W2SSe2Te (Cm) by r2SCAN+D3(BJ) -> volume per atom 21.2 Å³/atom
(10-10) wurtzite SnC surface (No. 186), hydrogen-terminated film, 9.2 Å thick by DFT (PBEsol) -> slab thickness between the outermost non-H nuclei 7.157 Å, minimum pair distance r_min (H atoms omitted) 2.157 Å
InGaSSe (No. 160), freestanding sheet, 1-layer slab by PBE+D3 (remark: doubtful) -> E_vac − E_CBM 4.55 eV
(001) TiMoAl4 surface (No. 12), 12.1 Å thick by r2SCAN meta-GGA -> work function 4.23 eV
CoZnO3 (No. 148), neutral Co antisite on the Zn site, 40 atoms per supercell, pure elements as reference by DFT (PBE) -> formation energy 0.87 eV
SnGeSi6 (No. 8) by PET-MAD-S 1.6 (machine-learned potential) -> speed of sound (shear waves, polycrystal) 3.715 km s⁻¹, ΘD (elastic) 438.0 K
CaCdF4 (No. 59) by DFT-LDA -> electron band mass 0.54 m₀
FeCoSi4 (R-3m) by DFT (PBE) -> density of states within about 0.4 eV of the Fermi energy 0.575 states/eV per atom
TaNbS4 (No. 8), freestanding sheet, 2-layer slab by PBE+D3(BJ) -> work function 6.02 eV
2H-CuAlO2 (No. 194), neutral Al monovacancy, cell size N_atoms = 32 by DFT (PBEsol) -> highest spin moment of any atom 0.240 μB
HfSnS2Se2 (P3m1), F substituting for S (next to 3 Hf), 1 in 8 by r2SCAN+D3(BJ) -> substitution energy E_sub -1.32 eV
ZnSnO3 (R3c), In substituting for Sn, 1 in 8 by DFT (PBE) -> substitution energy E_sub 1.94 eV
TiVS4 (No. 10), freestanding sheet, 1-layer slab by DFT-LDA (remark: doubtful) -> magnetic moment 0.00 μB per atom
kesterite Cu2ZnSnS4 by rev-vdW-DF2 -> formation energy from the elements -0.54 eV/atom; vs experiment: formation enthalpy = -468 kJ/mol (at 298 K, by reaction calorimetry from simple sulphides)
Ba2TiNbO6 (No. 65) by r2SCAN meta-GGA -> lattice parameter along the a axis 8.093 Å, lattice constant b 8.097 Å, unit-cell edge length c 4.056 Å
L12 Fe3Ga by DFT (PBEsol) -> lattice parameter along the a axis 3.618 Å, volumetric mass density 8.319 g/cm3, average nearest-neighbour interatomic distance 2.558 Å, minimum nearest-neighbour distance 2.558 Å; vs experiment: a = 3.701 Å (diffraction)
BaSr3Sn4O12 (No. 25) by DFT (PBEsol) -> volumetric mass density 6.549 g/cm3, average nearest-neighbour interatomic distance 2.157 Å, lattice parameter along the a axis 5.755 Å, lattice constant b 8.104 Å, unit-cell edge length c 5.802 Å, Sr–neighbour distance averaged over the 5 closest atoms 2.601 Å
Sc3Ga2N5 (No. 12) by DFT (PBEsol) (remark: without LO-TO splitting) -> highest Γ-point phonon frequency 606 cm-1
Ga2O3, (0001) film, about 9 Å thick by DFT (PBE) -> E_vac − E_CBM 3.93 eV
(100) W3Mo2 surface (No. 12), 6.4 Å thick by EAM (force field) -> surface energy 3.01 J m-2
Zn2PBr (No. 156) by r2SCAN+D3(BJ) (remark: doubtful: the gap is so narrow that the bands may be inverted) -> hole eff. mass (directional harmonic avg.) 0.271 m₀
(001) TiGeO4 surface (No. 113), 5.9 Å thick by DFT (PBEsol) -> E_vac − E_CBM 5.10 eV
(0001) α-quartz GeO2 surface (No. 154), 7.7 Å thick by HSE06@PBE -> valence band maximum below the vacuum level 9.63 eV
MoReS4 (No. 8), freestanding sheet, 1-layer slab by PBE+D3(BJ) -> formation energy from the elements -0.60 eV/atom